According to HSE06, brannerite-type ZnV$_2$O$_6$ (uniaxial [001] strain of +2%, laterally clamped) has a calculated smallest valence-to-conduction band gap at the same k-point of 3.722 eV and a direction-averaged hole mass m$_h$ (harmonic mean) of 1.243 m_e. When unstrained ZnV2O6 (C2/m) is measured, the smallest direct gap is 2.6 eV (powder, diffuse reflectance).

According to HSE06@PBE, HfSi$_2$O$_6$ [#21] (external pressure of 10 GPa) has a calculated smallest valence-to-conduction band gap at the same k-point of 6.867 eV.

At the HSE06 level, SrSc$_2$S$_4$ [#97] (keeping the SrAl$_2$S$_4$ lattice) shows a calculated smallest valence-to-conduction band gap at the same k-point of 2.558 eV, an elastic constant C$_{11}$ of 67.68 GPa, an elastic constant C$_{12}$ of 17.12 GPa, an elastic constant C$_{13}$ of 36.96 GPa, an elastic constant C$_{33}$ of 164.8 GPa and an elastic constant C$_{44}$ of -26.42 GPa.

At the HSE06+D3 level, SiI$_3$At [#31] shows a calculated smallest valence-to-conduction band gap at the same k-point of 3.345 eV and a direction-averaged hole mass m$_h$ (harmonic mean) of 1.229 m_e.

According to HSE06+D3, Ti$_2$Sn$_2$S$_7$Se [#156] (keeping the Hf$_2$Sn$_2$S$_7$Se lattice) has a calculated smallest valence-to-conduction band gap at the same k-point of 1.076 eV.

At the r²SCAN+D4 level, BiNS2Cl6 [Immm] shows a calculated smallest valence-to-conduction band gap at the same k-point of 0.887 eV.

According to evGW0@r²SCAN, Ga2BPAs2 [Imm2] (+3% biaxial strain in the (001) plane, other dimensions held) has a calculated smallest valence-to-conduction band gap at the same k-point of 1.394 eV.

According to DSH, MgZn$_2$O$_3$ [#156] (-1.2% [11-20] uniaxial strain) has a calculated smallest valence-to-conduction band gap at the same k-point of 4.431 eV. In experiments on MgZn2O3 (alloy, P63mc), the band gap is 3.99 eV (film, optical transmission).

According to DSH, Pb4Cd2O4BrCl3 [P1] has a calculated smallest valence-to-conduction band gap at the same k-point of 4.244 eV.

At the DSH level, C$_{18}$H$_8$Se$_4$ [#14] (keeping the C$_{18}$H$_8$S$_4$ lattice) shows a calculated smallest valence-to-conduction band gap at the same k-point of 3.062 eV.

At the M08-SO level, palmierite-type Ba3Nb2O8 [R-3m] (at 3 GPa) shows a calculated smallest valence-to-conduction band gap at the same k-point of 8.374 eV.

According to rVV10, C$_{10}$H$_4$N$_2$S$_2$ [#2] has a calculated smallest valence-to-conduction band gap at the same k-point of 1.969 eV.